Simulation summary

Zn5Cd5S2Se8 (Cm) was studied in DFT (PBE), where its average volume per atom equals 25.8 Å^3/atom.
AgHfGe (I4/mmm) was studied in PET-OMat-S (machine-learned potential), where its average volume per atom equals 18.4 Å^3/atom.
ThCr2Si2-type Pd2LaAs2 was studied in DFT (PBE), where its average volume per atom equals 19.9 Å^3/atom.
Within PBE+D3(BJ), NiAs-type SnAu is found to have an average volume per atom of 22.9 Å^3/atom. Experiment gives it a volume of 22.35 Å³/atom (diffraction).
Within DFT (PBE), Ta4C5 (I4/m) (-1% biaxial strain in the (001) plane) is found to have an average volume per atom of 11.9 Å^3/atom.
Within PET-OMAD-S (machine-learned potential), AlGaInP3 (Imm2) is found to have an average volume per atom of 21.9 Å^3/atom.
9R Li (R-3m) (-1% uniaxial strain along [0001]) was studied in MEAM (force field), where its average volume per atom equals 21.1 Å^3/atom. Measurements on unstrained Li (R-3m) find a volume of 21.06 Å³/atom (20 K, diffraction).
Within DFT (PBE), CoNbB2 (Pnma) is found to have an average volume per atom of 9.7 Å^3/atom. In experiments on CoNbB2 (Pnma), the volume is 9.72 Å³/atom (diffraction).
Within MACE-MPA-0 (machine-learned potential), FeB-type MnB (Pnma) is found to have an average volume per atom of 8.0 Å^3/atom. Experiment gives it a volume of 8.59 Å³/atom (300 K, diffraction).
Within DFT (PBE), AlNiCoTi (P4mm) is found to have an average volume per atom of 12.8 Å^3/atom.
Within PBE+U, hexagonal YMO (P63cm) is found to have an average volume per atom of 12.9 Å^3/atom. Measurements on YMnO3 (P63cm) find a volume of 12.49 Å³/atom (diffraction).
ScInN2 (P4/mmm) (+3.6% uniaxial strain along [110]) was studied in PET-OMat-S (machine-learned potential), where its average volume per atom equals 12.5 Å^3/atom.
TiZrBa2O6 (P4/mmm) (-1% uniaxial strain along [001]) was studied in rigid-ion Morse (force field), where its average volume per atom equals 13.8 Å^3/atom.
KCrVO5 (Pmn21) was studied in PBE+U, where its average volume per atom equals 15.4 Å^3/atom.
Within DFT (PBEsol), AlB2-type HfB2 (P6/mmm) is found to have an average volume per atom of 9.8 Å^3/atom. In experiments on it, the volume is 9.90 Å³/atom (diffraction).
Within PET-MAD-S 1.6 (machine-learned potential), Be5Hf (P6/mmm) is found to have an average volume per atom of 10.1 Å^3/atom.
Within r2SCAN meta-GGA, AuSrAs (P63/mmc) (-1.5% biaxial strain in the (10-10) plane) is found to have an average volume per atom of 24.3 Å^3/atom.
AlBi2ScO6 (R3) was studied in SCAN, where its average volume per atom equals 12.3 Å^3/atom.
CrNb2Hf2N5 (R3m) (-3% biaxial strain in the (0001) plane) was studied in DFT (PBEsol), where its average volume per atom equals 10.1 Å^3/atom.
Within DFT (PBEsol), Co3Ir3MoTi (P-4m2) is found to have an average volume per atom of 12.7 Å^3/atom.
MoNb2HfSi4 (Pmmm) (at 10 GPa) was studied in DFT (PBEsol), where its average volume per atom equals 14.7 Å^3/atom.
Within MACE-MPA-0 (machine-learned potential), ScSi2NbO8 (I-4m2) (+2.4% biaxial strain in the (001) plane) is found to have an average volume per atom of 11.2 Å^3/atom.
GaInSc2Se6 (P-6m2) was studied in DFT (PBEsol), where its average volume per atom equals 25.2 Å^3/atom.
Within PBEsol+D3, In4Se3S (R3m) is found to have an average volume per atom of 28.0 Å^3/atom.